Task: estimate the MACE-MPA-0 (machine-learned potential) result for Zn4S2SeTe (space group P3m1).
Answer: average volume per atom 23 Å³/atom

Task: estimate the HSE06+D3 result for C14H14N4O4 (space group P-1) (+4.5% biaxial strain in the (100) plane).
Answer: calculated smallest valence-to-conduction band gap at the same k-point 3.273 eV

Task: estimate the rSCAN result for Hf2NbSe3Te3 (space group P3m1) (remark: doubtful: it includes the strain energy of another functional's geometry).
Answer: heat of formation -1.1 eV atom⁻¹

Q: What does r2SCAN give for VCd (space group P21/m)?
A: The magnetic moment per atom is 0.3 μB/atom.

Q: What does PBEsol give for rutile nickel difluoride (space group P42/mnm)?
A: The average volume per atom is 11 Å³/atom.
In the lab, it shows a volume of 11.12 Å³/atom (diffraction).

Q: What does MACE-MPA-0 (machine-learned potential) give for SbRuO3 (space group Pm-3m)?
A: The minimum optical phonon frequency ω_min at the Γ point (imaginary modes negative) is -253.6 1/cm.

Q: What does MACE-MPA-0 (machine-learned potential) give for Co2Cu4AgAl (space group Pmm2)?
A: The heat of formation is 0.1 eV atom⁻¹.

Q: What does r2SCAN+D3(BJ) give for thallous oxide (space group R-3m) (+0.75% uniaxial strain along [11-20])?
A: The lattice parameter c is 38.27 Å, the density ρ is 10.25 g/cm^3, the average nearest-neighbor distance is 2.526 Å, the shortest Tl–neighbor distance in the first coordination shell is 2.526 Å, the first-shell Tl bond distance (max.) is 2.541 Å and the mean lateral strain ε_lat is -0.267 %.
When unstrained Tl2O (anti-CdI2 polytype, rhombohedral, R-3m) is measured, a = 3.516, c = 37.84 Å. When unstrained Tl2O (rhombohedral, R-3m) is measured, the density is 10.36 g/cm³.

Task: estimate the SCAN result for hexagonal gallium(III) phosphide (+3.38% shear strain between [1-100] and [11-20]).
Answer: directional harmonic mean hole mass ⟨1/mh*⟩⁻¹ 0.276 mₑ, strain energy 4.095 meV per atom and σ_shear 1.927 GPa
In the lab, unstrained GaP (sphalerite, F-43m) shows a hole mass of 0.67 m_e.

Task: estimate the PBEsol result for BaPbSn2O6 (space group Pmm2).
Answer: me* 0.23 mₑ

Q: What does r2SCAN give for Ti8Cr (space group I4/mmm)?
A: The average volume per atom is 17 Å³/atom.

Task: estimate the MACE-MPA-0 (machine-learned potential) result for GaAl4BP6 (space group Cm).
Answer: heat of formation -0.4 eV atom⁻¹

Task: estimate the r2SCAN result for TiMoCo5Pt (space group Pmm2).
Answer: Debye characteristic temperature from elastic data 535.5 K

Task: estimate the PET-OMat-S (machine-learned potential) result for MnPd2Sn (space group Fm-3m).
Answer: average volume per atom 17 Å³/atom
Measurements on it find a volume of 16.25 Å³/atom (diffraction).

Q: What does PBEsol give for FeCo4Pd (space group P6/mmm)?
A: The mean density of states in a window of roughly ±0.2 eV centred on EF is 0.819 states/eV per atom, the degree of spin polarisation around EF is -66.15 %, the max. atomic spin moment ms is 2.660 μB, the magnetocrystalline anisotropy energy density (positive for an easy axis) is -2.069 MJ/m³, the local orbital moment on the most magnetic species is 0.054 μB and the shear modulus (VRH average) is 81.86 GPa.

Task: estimate the optB88-vdW result for stannite Cu2ZnSiTe4 (+1.6% biaxial strain in the (001) plane).
Answer: strain energy 2.729 meV per atom and average in-plane stress (σxx + σyy)/2 (tensile > 0) 0.892 GPa

Q: What does rVV10 give for C3HClTe3 (space group P21/c)?
A: The heat of formation is 0.5 eV atom⁻¹.

Task: estimate the rSCAN result for TiPdNiGa (space group F-43m).
Answer: mean density of states in a window of roughly ±0.2 eV centred on EF 0.793 states/eV per atom and ⟨vF⟩ 3.033 10⁵ m/s

Task: estimate the PBEsol result for TaMoCo4Al2 (space group P4/mmm) (+1.5% biaxial strain in the (001) plane).
Answer: mean density of states in a window of roughly ±0.2 eV centred on EF 0.772 states/eV per atom, degree of spin polarisation around EF -20.65 %, max. atomic spin moment ms 1.005 μB, strain energy 4.505 meV per atom and average in-plane stress (σxx + σyy)/2 (tensile > 0) 3.904 GPa

Task: estimate the HSE06 result for Ca3Fe2O4Cl2 (space group I4/mmm) (on the lattice of Sr3Fe2O4Cl2).
Answer: mean density of states in a window of roughly ±0.4 eV centred on EF 0.074 states/eV per atom, degree of spin polarisation around EF -99.99 % and max. atomic spin moment ms 3.704 μB

Task: estimate the r2SCAN result for Nb2Sn (space group I4/mmm).
Answer: calculated band-gap energy 0.0 eV

Q: What does DSH give for C4S6 (space group P21/c) (at 3 GPa)?
A: The calculated smallest valence-to-conduction band gap at the same k-point is 2.286 eV.

Task: estimate the PBEsol result for Cr3Se4 (space group P-1) (+3% biaxial strain in the (001) plane).
Answer: average volume per atom 18 Å³/atom

Task: estimate the CHGNet 0.3.0 (machine-learned potential) result for TiMnFePt (space group Pmmm) (+2.4% uniaxial strain along [001]).
Answer: average volume per atom 14 Å³/atom

Task: estimate the r2SCAN result for ScAl3BN5 (space group Cm).
Answer: directional harmonic mean hole mass ⟨1/mh*⟩⁻¹ 1.602 mₑ

Task: estimate the r2SCAN result for HgZn3S2Se2 (space group Pmm2).
Answer: polycrystalline transverse sound velocity 2.125 km/s and Debye characteristic temperature from elastic data 250.9 K

Task: estimate the rev-vdW-DF2 result for AlGa2N3 (space group P-3m1).
Answer: me* 0.21 mₑ

Task: estimate the MACE-MPA-0 (machine-learned potential) result for Re7Fe (space group Fm-3m).
Answer: K0 304 GPa

Task: estimate the PBEsol result for Zn3CuS4 (space group P-43m).
Answer: shear modulus (VRH average) 25.97 GPa, Hill-averaged Young's modulus 70.41 GPa, second-order elastic constant C11 100.8 GPa, second-order elastic constant C12 71.47 GPa, second-order elastic constant C44 38.08 GPa and Poisson's ratio (Voigt–Reuss–Hill average) 0.356

Task: estimate the HSE06 result for TaAl (space group Pm-3m) (remark: doubtful).
Answer: ⟨vF⟩ 5.275 10⁵ m/s

Q: What does GW (G0W0 from PBE) give for C4Cl4S3 (space group P-1) (at 3 GPa)?
A: The calculated band-gap energy is 3.7 eV.

Task: estimate the HSE12 result for C16H4F6P2Se2 (space group P-1) (at 1.5 GPa).
Answer: calculated band-gap energy 2.1 eV